First-principles data

crystal  space group  system  functional  remark  result  expt.
NaLuO₂  R-3m  -  DFT (r2SCAN)  -  bulk modulus 98 GPa  -
Zn₂SiO₅  Imm2  -  DFT (r2SCAN)  -  electronic permittivity by r2SCAN 2.75  -
Ca₃ZnFe₁₂Ti₁₆O₄₈  P1  -  r2SCAN+U  -  energy of formation -2.7 eV per atom  -
K₂Pb₂Ge₂O₇  P-3  -  hybrid DFT (HSE06)  -  net moment 0.0 μB per atom  -
Y3ZrN4  C2/m  -  DFT (r2SCAN)  -  volume 14 Å³ per atom  -
La₃MgAlS₇  P6₃  -  hybrid DFT (HSE06)  -  net moment 0.0 μB per atom  -
zinc-blende aluminum arsenide(110) surface  F-43m  -  the study of adsorption in HSE06+D4 (starting from r2SCAN's structures)  -  adsorption energy of H by HSE06+D4 0.69 eV  -
yttrium disilicide  Cmcm  -  DFT (r2SCAN)  -  volume 20 Å³ per atom  YSi2 (P6/mmm): volume = 17.53 Å³/atom (diffraction)
Ba₂Si₅N₈  Pmn2₁  -  PBEsol ΔSCF, scaled to measurement  -  estimated energy of Ce³⁺'s lowest 4f-5d absorption 2.94 eV  -
TlNdTe₂  R-3m  -  r2SCAN+rVV10  -  shear modulus 20 GPa; Young's modulus 51 GPa  -
BaGaF₅  P2₁2₁2₁  -  DFT (r2SCAN)  -  energy of formation -3.5 eV per atom  -
tetragonal spinel lithium zinc niobate  P4₃22  -  DFT (r2SCAN)  -  density 4.94 g/cm³; energy above competing phases 0 meV/atom; cohesive energy 5.44 eV/atom  -
Hf5NiSb3  P63/mcm  -  DFT (r2SCAN)  -  density 12.17 g/cm³; energy above competing phases 11 meV/atom; cohesive energy 5.48 eV/atom; states at Fermi level 0.60 per eV per atom  -
LiEuCu₂As₂  P-3m1  -  DFT (r2SCAN)  -  net moment 0.0 μB per atom  -
AcCuIn4  Cmcm  -  DFT (r2SCAN)  -  density 8.33 g/cm³; energy above competing phases 14 meV/atom; cohesive energy 3.23 eV/atom; states at Fermi level 0.33 per eV per atom  -
CdZnS₂  I-42d  -  DFT (r2SCAN)  -  density 4.51 g/cm³; energy above competing phases 8 meV/atom; cohesive energy 3.00 eV/atom  -
Mg₃RhSn(041) surface  Cmcm  -  DFT-PBEsol  -  surface energy 1.0 J/m²  -
CaB2C2  I4/mcm  -  DFT (r2SCAN)  -  electrons' distance to the next band at their edge 3.29 eV; holes' least distance to the next band, among the states near their edge 0.73 eV; hole mass in the lightest direction 0.45 mₑ; hole mass in the heaviest direction 0.85 mₑ; distance from the holes' edge to the other spin's 0.00 eV; holes' distance to the next band at their edge 1.04 eV  -
RbCrSe₂  R3m  -  r2SCAN+rVV10  the magnetic order is undecided  net moment 0.8 μB per atom  -
Ti3AgN  Pm-3m  -  DFT (r2SCAN)  -  density 6.24 g/cm³; energy above competing phases 30 meV/atom; cohesive energy 5.21 eV/atom; states at Fermi level 0.49 per eV per atom  -
TlSnS₃  P-1  -  hybrid DFT (HSE06)  -  calculated least direct gap 2.30 eV; calculated band gap with spin-orbit coupling 1.98 eV  -
LiTl3O2  C2/m  -  hybrid DFT (HSE06)  -  calculated least direct gap 1.98 eV  -
Ta6Ni7  R-3m  (0001) surface  DFT (r2SCAN)  on the TaNi side of (0001), C next to Ta, H to Ni and Ta  barrier to splitting adsorbed CH4 in r2SCAN 0.65 eV; barrier to splitting gaseous CH4 in r2SCAN 0.324 eV; energy of CH4's fragments side by side in r2SCAN -0.59 eV; transition-state energy for splitting CH4 in r2SCAN 0.32 eV  -
Fe₃Co  P4/mmm  -  DFT (r2SCAN)  -  largest atomic moment 2.87 μB; magnetisation 2.48 T; size of the spin polarisation at Fermi level 18 %; lead of parallel spins over the best other order 220 meV per magnetic atom  Fe3Co (phase not stated): saturation magnetisation = 2.504 T (298 K)
AgZn2InTe4  I-42m  (110) surface  r2SCAN+rVV10  -  surface energy 0.4 J/m²  -
ScInSe2  R-3m  Mg on Sc's site  a hydrogen-like model (on r2SCAN+rVV10's band mass)  a hydrogen-like estimate  defect's acceptor level, above the valence-band top 0.00 eV; defect's deepest level, from the nearer band edge 0.00 eV  -
V₅SiC₂(015) surface  Immm  -  DFT (r2SCAN)  -  surface energy 2.7 J/m²  -
Sr(SH)Br  P6₃mc  -  r2SCAN+rVV10  -  energy of formation -1.6 eV per atom  -
Ga₄GeSb₂Te  I-4  -  hybrid DFT (HSE06)  -  calculated least direct gap 1.00 eV  -
Zr4BeN2  Cmcm  (023) surface  DFT (r2SCAN)  -  surface energy 2.1 J/m²  -
CsHg(NO₃)Cl₂(0001) surface  P6₃/mmc  -  r2SCAN+rVV10  -  semilocal ionisation energy 6.11 eV; semilocal electron affinity 2.51 eV  -
B2 iron monosilicide  -  -  DFT-PBEsol  -  shear modulus 126 GPa; Young's modulus 326 GPa  FeSi (P213): shear modulus = 116.5 GPa (ultrasonic interferometry with synchrotron X-rays), Young's modulus = 310 GPa